Simulation summary

PET-OMAD-S (machine-learned potential) predicts that Ga3RuCaLi in R3m (biaxially strained by +0.75% in the (0001) plane) (remark: without LO-TO splitting) has a highest zone-center phonon of 351 cm⁻¹.

GGA-PBEsol gives rutile stannic oxide (biaxially strained by +2.4% in the (110) plane) a volume of 12.7 Å³ per atom. Experimentally, unstrained SnO2 (P42/mnm) has a volume of 11.91 Å³/atom (diffraction).

HSE06 hybrid DFT predicts that TaPtCuZn in F-43m has a density of states within about 0.2 eV of the Fermi level of 0.151 states/eV per atom, a mean Fermi velocity of 3.189 10⁵ m/s, a shear modulus (Hill average) of 43.50 GPa, a Young's modulus (Hill average) of 121.7 GPa, an elastic constant C11 of 213.2 GPa and an elastic constant C12 of 193.2 GPa.

HSE06 hybrid DFT predicts that Pt2YSr in Amm2 has a theoretical band gap of 0.00 eV.

r2SCAN meta-GGA predicts that cristobalite-type boron phosphate (12 GPa) has a bulk modulus of 111 GPa. When BPO4 (I-4) is measured, the bulk modulus is 56 GPa (powder, high-pressure X-ray diffraction).

rVV10 predicts that PbAt2 in P6_3mc (-1.2% strain applied along the [11-20] axis) has a volume of 45.1 Å³ per atom.

MGGAC predicts that AlGa2PSb2 in Imm2 (remark: doubtful) has an electron effective mass of 0.21 electron masses.

PET-MAD-S 1.6 (machine-learned potential) gives AgHg2InS4 in I-42m a volume of 25.3 Å³ per atom.